Simulation summary

1. LiNiGe2O6 (#21): PBE+U atomic volume 15.6 Å³/atom
2. rutile SnO2 (P42/mnm): GGA-PBE atomic volume 12.6 Å³/atom; vs experiment: volume = 11.91 Å³/atom (diffraction)
3. Ga3PAsSb (#8): GGA-PBE atomic volume 24.6 Å³/atom
4. Co4V4Si7 (#139): GGA-PBE atomic volume 12.1 Å³/atom
5. WHf3O8 (#12): r²SCAN atomic volume 12.2 Å³/atom
6. In5AlP3As3 (#156): PET-OMAD-S (machine-learned potential) atomic volume 25.9 Å³/atom
7. shandite-type Rh3Pb2Se2, 2 GPa: SevenNet-0 (machine-learned potential) atomic volume 20.0 Å³/atom
8. Zr2SeTe3 (#6): PBE+D3(BJ) atomic volume 28.3 Å³/atom
9. ZnIn4SiN6 (#8): SevenNet-0 (machine-learned potential) atomic volume 14.2 Å³/atom
10. TaNbN2 (#25): GGA-PBEsol atomic volume 10.6 Å³/atom
11. KCaF3 (#221): PET-OMat-S (machine-learned potential) atomic volume 18.0 Å³/atom
12. NiMoAl10 (#149), (0001) in-plane biaxial strain of -1%: AM05 atomic volume 14.7 Å³/atom
13. HgZn4S5 (#119): GGA-PBE atomic volume 21.4 Å³/atom
14. Au4CuAgSn6 (P3m1): PET-OMat-S (machine-learned potential) atomic volume 23.2 Å³/atom
15. BaB6 (#221): GGA-PBE atomic volume 11.1 Å³/atom; vs experiment: volume = 11.11 Å³/atom (diffraction)
16. Na2Mg5Sn3 (#139), (001) in-plane biaxial strain of +1.5%: MACE-MPA-0 (machine-learned potential) atomic volume 26.5 Å³/atom
17. TiRuO4 (#113), uniaxially strained by -0.5% along [001]: GGA-PBE atomic volume 10.6 Å³/atom
18. C49 HfSi2 (Cmcm): r²SCAN atomic volume 16.2 Å³/atom; vs experiment: volume = 16.23 Å³/atom (diffraction)
19. HfZr (#166): GGA-PBE atomic volume 22.9 Å³/atom
20. Zn2SSe (#186): GGA-PBE atomic volume 21.9 Å³/atom
21. Mg4GeSiO8 (#156), (0001) in-plane biaxial strain of +1.5%: MACE-MPA-0 (machine-learned potential) atomic volume 11.4 Å³/atom
22. GeBi2I2 (R-3m), +1.2% biaxial strain in the (0001) plane: PBE+D3(BJ) atomic volume 34.0 Å³/atom
23. BiCl3 (#147): PET-OMat-S+D3(BJ) (machine-learned potential) atomic volume 33.7 Å³/atom; vs experiment: BiCl3 (Pna21): volume = 27.58 Å³/atom (diffraction)
24. IrNi3Si2 (#164): GGA-PBE atomic volume 11.7 Å³/atom
25. awaruite (Ni3Fe), (110) in-plane biaxial strain of +0.8%: EAM (force field) atomic volume 10.5 Å³/atom; vs experiment: unstrained Ni3Fe (Pm-3m): volume = 11.14 Å³/atom (diffraction)
26. TiCr2Si6 (#21): GGA-PBE atomic volume 12.7 Å³/atom
27. B2NP (#35), 1 GPa: PBE+D3(BJ) atomic volume 12.2 Å³/atom
28. CdZnGe2O6 (R3): GGA-PBEsol atomic volume 10.6 Å³/atom
29. TaVMoP3 (#174): GGA-PBEsol atomic volume 14.2 Å³/atom
30. orthorhombic NaBF4, (100) in-plane biaxial strain of -0.5%: GGA-PBEsol atomic volume 11.9 Å³/atom; vs experiment: unstrained NaBF4 (Cmcm): volume = 12.11 Å³/atom (diffraction)
31. B2 VMn: r²SCAN atomic volume 11.8 Å³/atom; vs experiment: volume = 12.19 Å³/atom (diffraction)
32. InGa3AlN5 (#8): GGA-PBE atomic volume 12.3 Å³/atom